DFT results

We ran r²SCAN on Si, doped with 10^18 cm⁻³ In, grown at 1050 °C (remark: an upper limit) and found that its log10 of the compensating charge density in e/cm³ is 12. We ran DFT-HSE06 on chalcopyrite-type CuPN2 and found that its net spin moment is 0.0 Bohr magnetons per atom. When La2ZnO4 (space group Cmce) is calculated with DFT-r2SCAN, the density ρ is 6.88 g cm⁻³, the signed distance to the hull of all other phases (positive above) is 57 meV per atom and the E_coh per atom is 6.00 eV per atom. When antiperovskite PbBa3N(111) surface is calculated with r²SCAN+rVV10, the surface energy σ is 0.5 J/m2. When SnNi6Ge3Si2 (space group Pmn21) is calculated with DFT-r2SCAN, the ΔHf is -0.3 eV per atom. We ran DFT-r2SCAN on C11b PdTi2 and found that its net spin moment is 0.0 Bohr magnetons per atom. When GeO2 (P3121) is measured, the bulk modulus is 42 GPa (single crystal, from measured single-crystal elastic constants). When alpha-quartz GeO2 (space group P3121) is calculated with r²SCAN+rVV10, the K0 is 44 GPa. We ran DFT-r2SCAN on Rh3AlTe6 (space group R-3) and found that its cell volume per atom is 23 A^3/atom.